First-principles data

| crystal | symmetry | case | functional | remark | result | lab value |
|---|---|---|---|---|---|---|
| Ge3Si2 | Imma | - | SevenNet-0 (machine-learned potential) | - | volume 22 Å³/atom | - |
| BrI5Rh2 | Cm | - | r2SCAN+rVV10 | - | electron effective mass 0.88 m_e | - |
| IrMg2Pt9 | P4/mmm | - | optB86b-vdW | doubtful | largest spin moment on one atom 0.516 μB | - |
| CdHg2MgSe4 | R3m | - | GGA-PBEsol | - | volume 28 Å³/atom | - |
| RuAl2 | Fddd | - | r²SCAN | - | formation energy -0.8 eV/atom | - |
| MoPd3Si2 | P4/mmm | - | GGA-PBEsol | - | volume 14 Å³/atom | - |
| AgSTeY | R-3m | - | r2SCAN+rVV10 | - | density 5.820 g/cm³; mean distance to the nearest neighbour 2.762 Å; lattice constant a 4.490 Å; lattice constant c 34.95 Å; mean distance from the Ag site to its 4 nearest neighbours 2.881 Å | - |
| wadsleyite (Mg2SiO4) | Imma | at 10 GPa | r2SCANh | - | calculated smallest direct gap 6.859 eV; median energy of the optical transitions 15.04 eV | Mg2SiO4 (forsterite, Pnma) at ambient pressure: band gap 8.7 eV (300 K, normal-incidence specular reflectance) |
| Ag2GeTe3 | Cmc21 | (100) biaxial strain, ε = -4.5% | HSE | - | calculated band gap 0.8 eV | unstrained Ag2GeTe3 (phase not stated): band gap 0.25 eV (electrical) |
| Sr3Ge2O7 | I4/mmm | -3% uniaxial strain along [110] | GGA-PBEsol | - | hole mass (harmonic mean over directions) 1.066 m_e; energy relative to the unstrained cell 9.480 meV/atom; uniaxial stress, positive in tension -8.302 GPa | - |
| NiO2Zn | R3m | udud magnetic order | WC | - | density of states within about 0.4 eV of the Fermi level 0.712 states/eV per atom; largest spin moment on one atom 1.288 μB; energy relative to the parallel start 111.2 meV per Ni atom | - |
| wurtzstannite Cu2GeHgS4 | - | (010) biaxial strain, ε = +0.75% | HSE | - | longest distance from Ge to its first shell of neighbours 2.243 Å; strain normal to the (010) plane -0.638 % | - |
| Ni7Pt | Cmmm | +2.4% biaxial strain parallel to (001), zero out-of-plane strain | GGA-PBEsol | - | density of states within about 0.2 eV of the Fermi level 1.685 states/eV per atom; spin polarisation near the Fermi level -78.46 %; largest spin moment on one atom 0.677 μB; mean in-plane stress, positive in tension 10.68 GPa | - |
| AlCaCu5Ga | Cmcm | - | PET-OMat-S (machine-learned potential) | - | formation energy -0.1 eV/atom | - |
| GaNiSe2 | P-4m2 | under 6 GPa pressure | mBEEF | - | volume 19 Å³/atom | - |
| CaF6Te | C2/m | - | GGA-PBEsol | - | volume 20 Å³/atom | - |
| Fe2GaHf2InIr2 | P-4m2 | - | PET-OMat-S (machine-learned potential) | - | bulk modulus 177 GPa | - |
| Co2Ge2HfNi | P-4m2 | - | GGA-PBEsol | - | density 10.03 g/cm³; mean distance to the nearest neighbour 2.433 Å; lattice constant a 3.581 Å; lattice constant c 6.460 Å; mean distance from the Co site to its 9 nearest neighbours 2.554 Å | - |
| Bi2ScSbTe6 | Pm | - | HSE | - | calculated smallest direct gap 1.183 eV | - |
| O3PbTi | P21/m | - | GGA-PBEsol | - | elastic Debye temperature 294.2 K | O3PbTi (P4mm): Debye temperature 337 K (polycrystal, calorimetric, specific heat) |
| Nb3O8Ta | Pmmm | - | MACE-MPA-0 (machine-learned potential) | - | lowest optical phonon at the zone centre (negative if imaginary) 51.97 cm⁻¹ | - |
| WPtS3Se | P3m1 | - | vdW-DF3-opt2 | - | density of states within about 0.2 eV of the Fermi level 0.162 states/eV per atom | - |
| Hf2OSn | Cc | - | MACE-MPA-0 (machine-learned potential) | - | volume 18 Å³/atom | - |
| beta-Li3TaO4 | C2/c | -3% uniaxial strain along [100], other dimensions held | r²SCAN | - | electron effective mass 1.69 m_e | - |
| O6ThTiZr | Cm | +1.6% [100] uniaxial strain, lateral dimensions fixed | DD-RSH-CAM+SOC | - | calculated band gap 6.3 eV | - |
| SrRh2SiGe | I4mm | - | vdW-DF-cx | - | density of states within about 0.2 eV of the Fermi level 0.309 states/eV per atom | - |
| VPd6In | P4/mmm | - | DFT-LDA | - | calculated band gap 0.0 eV | - |
| Be3HgSe4 | P-43m | - | SCAN | - | hole mass (harmonic mean over directions) 0.367 m_e | - |
| LaO6RbV2 | Fm-3m | - | PET-OMat-S (machine-learned potential) | - | volume 12 Å³/atom | - |
| Mg2SSe | P-4m2 | uniaxially strained by -3% along [100] | r²SCAN | - | electron effective mass 0.27 m_e | - |
| AsGa8N4P2Sb | Cm | - | vdW-DF-cx | - | density of states within about 0.4 eV of the Fermi level 0.114 states/eV per atom | - |
| La2Pd4GeSb3 | P-4m2 | - | GGA-PBEsol | - | formation energy -0.9 eV/atom | - |